{"formula": "ScLaO3", "sg": "Imma, No. 74", "case": "lattice fixed to that of LaYO3", "measured": "unstrained ScLaO3 (Pnma): band gap = 6.0 eV (onset of optical conductivity)", "xc": "B1WC", "theoretical Eg [eV]": 4.99}
{"formula": "enstatite (MgSiO3)", "case": "applied [010]–[001] shear of +4.5%", "measured": "unstrained MgSiO3 (enstatite, Pbca): band gap = 8.8 eV (300 K, normal-incidence specular reflectance)", "xc": "DSH", "theoretical Eg [eV]": 8.79}
{"formula": "Na2SrS2", "sg": "P-3m1, No. 164", "xc": "HSE06", "theoretical Eg [eV]": 3.91}
{"formula": "Ga4ZnMnO8", "sg": "F-43m, No. 216", "xc": "mBJ", "theoretical Eg [eV]": 2.46}
{"formula": "epsilon-InSe", "case": "uniaxially strained by +2.4% along [11-20]", "measured": "unstrained InSe (P-6m2): band gap = 1.31 eV (4 K, near-band-edge photoluminescence peak)", "xc": "GW (G0W0 from HSE06)", "theoretical Eg [eV]": 1.36}
{"formula": "Cs2NaInF6", "sg": "Fm-3m", "xc": "GW (G0W0 from r²SCAN)", "theoretical Eg [eV]": 9.32}
{"formula": "C14 TaCo2", "sg": "P63/mmc", "case": "+1% biaxial strain in the (0001) plane, other dimensions held", "xc": "PBEsol", "theoretical Eg [eV]": 0.00}
{"formula": "Fe2Hf", "sg": "Fd-3m, No. 227", "case": "lattice fixed to that of HfMo2", "xc": "HISS", "theoretical Eg [eV]": 0.00}
{"formula": "MnP-type MoAs", "sg": "Pnma", "case": "-2% biaxial strain in the (001) plane", "xc": "r2SCAN", "theoretical Eg [eV]": 0.00}
{"formula": "Si", "sg": "Ia-3", "case": "+1.2% uniaxial strain along [001]", "measured": "unstrained Si (BC8, Ia-3): band gap = 0.03 eV (direct)", "xc": "WC", "theoretical Eg [eV]": 0.00}
{"formula": "Rh8HfIn3", "sg": "P3m1, No. 156", "case": "lattice fixed to that of Cd3HfRh8", "xc": "LDA", "theoretical Eg [eV]": 0.00}
{"formula": "C7H8O2Te", "sg": "P-1", "xc": "r²SCAN+D3(BJ)-ATM", "theoretical Eg [eV]": 2.24}
{"formula": "Cd2BaCs2Se4", "sg": "C2/m, No. 12", "xc": "PBEsol", "theoretical Eg [eV]": 1.42}
{"formula": "kesterite-type ZnCu2GeTe4", "case": "+1.5% [001] uniaxial strain, lateral dimensions fixed", "xc": "HSE06", "theoretical Eg [eV]": 0.53}
{"formula": "SO2", "sg": "P21", "case": "at 1 GPa", "xc": "CAM-B3LYP", "theoretical Eg [eV]": 7.44}
{"formula": "Ti2Mg2SrO7", "sg": "P1, No. 1", "case": "ordered, space group Cm, 67% unlike pairs", "xc": "PBEsol", "remark": "doubtful: it relaxed to a cell whose proportions differ from the given one's by over 8%", "theoretical Eg [eV]": 0.55}
{"formula": "Bi5InSr2", "sg": "Cmmm, No. 65", "case": "applied [100]–[010] shear of +2.25%", "xc": "HSE06", "theoretical Eg [eV]": 0.00}
{"formula": "V3InN", "sg": "Pm-3m", "xc": "r2SCAN", "theoretical Eg [eV]": 0.00}
{"formula": "SiC", "sg": "P3m1, No. 156", "case": "biaxial ε∥ = +1%, (11-20) plane", "measured": "unstrained SiC (4H, P63mc): band gap = 3.26 eV (indirect)", "xc": "GW (G0W0 from r²SCAN)", "theoretical Eg [eV]": 2.69}
{"formula": "Ba3AsClBr2", "sg": "P4/mmm, No. 123", "xc": "r²SCAN+rVV10", "theoretical Eg [eV]": 1.15}
{"formula": "SnCrO2", "sg": "P6_3/mmc, No. 194", "case": "magnetic ordering: 90° spiral", "xc": "LDA", "theoretical Eg [eV]": 0.00}
{"formula": "ordered Mg0.5Zn0.5S", "sg": "P-4m2, No. 115", "xc": "GW (G0W0 from HSE06)", "theoretical Eg [eV]": 4.64}
{"formula": "GeBiSbTe4", "case": "two-dimensional (2D) nanosheet", "xc": "HSE06", "theoretical Eg [eV]": 0.65}
{"formula": "Au3PdNaC6N6", "sg": "P312, No. 149", "case": "under 16 GPa", "xc": "LDA", "theoretical Eg [eV]": 0.00}
{"formula": "Tl2Sr2Se5", "sg": "Ima2, No. 46", "xc": "HSE06", "theoretical Eg [eV]": 0.00}
{"formula": "W3Sc4S", "sg": "Cmmm, No. 65", "xc": "PBEsol", "theoretical Eg [eV]": 0.00}
{"formula": "GaTa2Se2", "sg": "R-3m, No. 166", "case": "biaxial ε∥ = +0.75%, (0001) plane", "xc": "rev-vdW-DF2", "theoretical Eg [eV]": 0.00}
{"formula": "NbNi2", "sg": "Immm", "case": "+1.2% shear strain between [001] and [100]", "xc": "PBEsol", "theoretical Eg [eV]": 0.00}
{"formula": "α-oxygen (O)", "case": "uniaxially strained by +2% along [010]", "xc": "HISS", "theoretical Eg [eV]": 5.58}
{"formula": "B7NP6", "sg": "I-4m2, No. 119", "case": "biaxial ε∥ = +1.5%, (001) plane", "xc": "HSE06", "theoretical Eg [eV]": 1.36}
{"formula": "AlTiB4", "sg": "P6/mmm, No. 191", "case": "biaxial ε∥ = -1.5%, (11-20) plane", "xc": "MS2", "theoretical Eg [eV]": 0.00}
{"formula": "Ga3Se2S", "sg": "P3m1, No. 156", "case": "under biaxial strain of +1.5% in the (0001) plane, other dimensions fixed", "xc": "DD-RSH-CAM", "theoretical Eg [eV]": 1.86}